Cs3HSe2O8 [C2/m] / r2SCAN+rVV10 / ΔEf: -1.44 eV per atom
NiTaTe5 [Cmcm] / r2SCAN+rVV10 / ΔEf: -0.33 eV per atom
LiGaS2 [I-42d] / DFT-PBEsol / V/N: 19.7 Å3/atom; vs experiment: LiGaS2 (Pna21): volume 20.01 Å³/atom (diffraction)
CaYAlO4 [Aem2] / DFT-r2SCAN / computed Eg^dir: 4.48 eV
Tl2FeVS4 [P4222] / DFT-r2SCAN / V/N: 24.5 Å3/atom
Os4Be2Si3 [Amm2] / DFT-r2SCAN / V/N: 11.8 Å3/atom
RbTaF5 [C2/c] / r2SCAN+rVV10 / largest atom-resolved magnetic moment: 0.33 μ_B / μ_0M_s: 0.00 T / magnetic energy difference ΔE = E_other − EFM (lowest-energy other order): -19 meV per magnetic atom
Ra2TiPoO6 [Fm-3m] / r2SCAN, harmonic / minimum optical phonon frequency at q = 0 (r2SCAN, imaginary given as negative): -190 cm-1 / frequency of the top phonon branch at Γ at the r2SCAN level, ignoring LO-TO splitting: 701 cm-1 / r2SCAN minimum phonon frequency ω_min over cell-doubling modes (< 0 if imaginary): -189 cm-1 / r²SCAN minimum phonon frequency (negative if imaginary, otherwise set to 0): -190 cm-1 / highest phonon frequency calculated with r2SCAN: 701 cm-1 / ω_tilt of the octahedra in r2SCAN (< 0 if imaginary): 123 cm-1
BiMnO(AsO4) [P-1] / r2SCAN+U / crystal density: 6.25 g/cm³ / energy relative to competing phases: -31 meV atom⁻¹
Cs3K4AsTe2 [P6_3/mmc] / DFT-PBE / crystal density: 2.95 g/cm³ / energy relative to competing phases: 55 meV atom⁻¹ / E_coh per atom: 2.05 eV per atom
Li2Pd5F12 [R-3] / DFT-r2SCAN / crystal density: 5.30 g/cm³ / energy relative to competing phases: 43 meV atom⁻¹ / E_coh per atom: 3.54 eV per atom
CoO2 [Pbcn], double counting: following, kelvin: 600 / PBEsol+DMFT at 600 K, paramagnetic / paramagnetic DMFT band gap: 0.0 eV / DMFT mass renormalization: 1.6 / Sommerfeld constant per formula unit calculated within DMFT: 17.1 mJ/(mol K²) / maximum persistent local magnetic moment along one axis in the paramagnetic state (DMFT): 0.5 μ_B / largest unscreened (instantaneous) local moment along one axis within DMFT: 1.51 μ_B